First-principles data

Calculations on RbAgSe (F4̄3m) with GW (G0W0@PBE) yield a calculated minimum direct band gap of 0.878 eV.
Calculations on 6H-SiC (P63mc) (+2% biaxial strain in the (10-10) plane, other dimensions held) with HSE06@PBE yield a calculated minimum direct band gap of 4.098 eV. Experimentally, unstrained SiC (3C, F-43m) has a smallest direct gap of 6.0 eV (298 K).
Calculations on Sr₂RuSnO₆ (P4/mmm) with r²SCAN yield an average volume per atom of 13 A^3/atom.
Calculations on NiAs-type chromium antimonide with GGA-PBE yield an average volume per atom of 20 A^3/atom. As measured, it has a volume of 19.88 Å³/atom (diffraction).